FeB-type TiSi [Pnma], +1% biaxial strain in the (100) plane; LDA; cell volume per atom 14.3 Å^3/atom
CuPt-ordered InGaP2 [R3m]; PBEsol; hole eff. mass (directional harmonic avg.) 0.161 m_0
HfMoS4 [P-6m2], (0001)-plane biaxial strain: -1.5%; PBE+D3(BJ); strain perpendicular to the (0001) plane 0.435 %
Pd5CuSn6 [P-3m1]; PBEsol; formation enthalpy -0.47 eV/atom
Pd; PBEsol; cell volume per atom 14.6 Å^3/atom [observed: volume 14.71 Å³/atom (diffraction)]
InBPAs [R3m], under 7.5 GPa; PET-OMat-S+D3(BJ) (machine-learned potential); cell volume per atom 16.1 Å^3/atom
L10 PtPd [P4/mmm]; rVV10; softest optical mode frequency at q = 0 (negative if unstable) 135.1 cm⁻¹
ordered Sn0.1Si0.4Ge0.5 [Cm]; GFN1-xTB (tight binding) (remark: doubtful: the gap is so narrow that the bands may be inverted); hole eff. mass (directional harmonic avg.) 0.117 m_0